{"compound": "HfZrO4", "space_group": "P-4m2", "method": "GW (G₀W₀@PBEsol)", "calculated band gap [eV]": 5.97}
{"compound": "hexagonal ordered GaSe₀.₅S₀.₅", "space_group": "P6̄m2, #187", "system": "Si(Ga) (next to 1 Ga and 3 S), 1 in every 16 substituted", "method": "PBE+D3(BJ)", "remark": "doubtful", "net spin moment of the cell [μB]": 0.116, "largest spin moment on one atom [μB]": 0.009}
{"compound": "HfSe2", "space_group": "P63/mmc", "method": "r2SCAN meta-GGA", "remark": "doubtful", "density of states within about 0.2 eV of the Fermi level [states/eV per atom]": 0.070}
{"compound": "tetragonal iron(II) oxide", "space_group": "P4₂/mmc, #131", "system": "(101) surface, thickness t = 4.8 Å", "method": "GGA-PBEsol", "remark": "not the ground state", "work function [eV]": 5.19, "measured": "FeO (NaCl type, Fm-3m): work function = 3.85 eV"}
{"compound": "Pd2PtCo3O6", "system": "(100) film, about 13 Å thick (on the ordered crystal's own axes), with S for the outermost O", "method": "GGA-PBE", "density of states within about 0.2 eV of the Fermi level [states/eV per atom]": 0.360}
{"compound": "2H delafossite cuprous aluminate", "system": "Cu(Al)⁰, 32-atom supercell, elemental reference states", "method": "AM05", "remark": "doubtful: it includes the strain energy of another functional's geometry", "defect formation energy [eV]": 6.54}
{"compound": "1T-PtSe2", "space_group": "P-3m1", "system": "sheet, 5 layers", "method": "PBE+D3(BJ)", "mean distance to the nearest neighbour [Å]": 2.523, "height between the outermost atoms [Å]": 22.05, "mean spacing of the layers [Å]": 4.863}
{"compound": "rhombohedral bismuth(III) selenide", "system": "two-dimensional structure, 3L", "method": "HSE06@PBE", "calculated smallest direct gap [eV]": 0.713, "measured": "Bi2Se3 (tetradymite-type layered, R-3m): optical gap = 0.82 eV (few layers, film, 2 layers, optical absorption)"}
{"compound": "monoclinic Zr₄CN₃", "space_group": "C2/m, #12", "method": "GGA-PBE", "remark": "doubtful: it includes the strain energy of another functional's geometry", "energy of formation [eV per atom]": -1.51}
{"compound": "rhombohedral indium(III) oxide", "system": "(0001) surface, thickness t = 4.9 Å", "method": "PBE+D3", "ionization potential [eV]": 5.65, "measured": "In2O3 (Ia-3): ionisation energy = 8.15 eV"}
{"compound": "3R-niobium disulfide", "method": "rev-vdW-DF2", "energy of formation [eV per atom]": -1.22, "measured": "NbS2 (phase not stated): formation enthalpy = -356 kJ/mol (298.15 K)"}
{"compound": "monoclinic TaPtS₃Se", "space_group": "Pm, #6", "system": "two-dimensional structure, 2L", "method": "PBE+D3(BJ)", "density of states within about 0.2 eV of the Fermi level [states/eV per atom]": 0.604}
{"compound": "rhombohedral Mg₂GeHfO₆", "space_group": "R3, #146", "system": "V(Ge)⁰, 40 atoms/cell", "method": "r2SCAN meta-GGA", "calculated widest gap near the Fermi level [eV]": 3.647, "calculated gap between filled and empty levels [eV]": 0.000}
{"compound": "hexagonal ordered InGa₀.₅Al₀.₅O₃", "space_group": "P6̄m2, #187", "system": "V(O)⁰ (next to 3 Al), 30-atom supercell, elemental reference states", "method": "DFT-LDA", "remark": "doubtful: it includes the strain energy of another functional's geometry", "defect formation energy [eV]": 6.86}
{"compound": "monoclinic ordered Cd₀.₂Zn₀.₈S₀.₆Se₀.₄", "space_group": "Cm, #8", "system": "P(Se) (site 2 of 2), 1 in every 6 substituted", "method": "vdW-DF-cx", "remark": "doubtful", "substitution energy [eV]": 1.71}
{"compound": "TiV3Pd4Si4", "space_group": "Pm", "method": "GGA-PBEsol", "calculated band gap [eV]": 0.00}
{"compound": "monoclinic ordered Hf₀.₆Zr₀.₄S₂", "space_group": "C2/m, #12", "system": "two-dimensional structure, thickness 1 layer", "method": "PBE+D3(BJ)", "calculated band gap [eV]": 1.12}
{"compound": "orthorhombic ordered MgCdSn₀.₅Si₀.₅O₄", "space_group": "Imm2, #44", "method": "GGA-PBEsol", "mean electron mass [electron masses]": 0.26}
{"compound": "cubic Al₄As₃N", "space_group": "Pm3̄m, #221", "method": "DFT-LDA", "remark": "doubtful", "density of states within about 0.4 eV of the Fermi level [states/eV per atom]": 0.294}
{"compound": "MnFe4B2Si", "space_group": "I4/mcm", "method": "DFT-LDA", "density of states within about 0.4 eV of the Fermi level [states/eV per atom]": 1.037, "spin polarisation near the Fermi level [%]": -18.93, "largest spin moment on one atom [μB]": 1.686}
{"compound": "hexagonal molybdenum vanadium telluride (MoVTe₄)", "space_group": "P6̄m2, #187", "system": "neutral vanadium-on-Te antisite (next to 3 Mo), 24 atoms/cell", "method": "DFT-LDA", "density of states within about 0.4 eV of the Fermi level [states/eV per atom]": 0.504, "spin polarisation near the Fermi level [%]": -10.57, "net spin moment of the cell [μB]": 2.952, "largest spin moment on one atom [μB]": 0.771}
{"compound": "hexagonal tungsten molybdenum carbide (WMo₂C₃)", "space_group": "P6̄m2, #187", "system": "Hᵢ⁰, 24 atoms/cell", "method": "DFT-LDA", "density of states within about 0.4 eV of the Fermi level [states/eV per atom]": 0.175}
{"compound": "gallium antimonide", "method": "PBE+D4", "remark": "doubtful: the k-mesh, or the interpolation on it, may be too coarse", "bulk modulus [GPa]": 45, "measured": "bulk modulus = 57 GPa (zincblende)"}
{"compound": "tetragonal magnesium tantalum niobium oxide (MgTaNbO₆)", "space_group": "P4̄2₁m, #113", "system": "(100) surface, thickness t = 4.7 Å", "method": "vdW-DF-cx", "electron affinity [eV]": 4.81}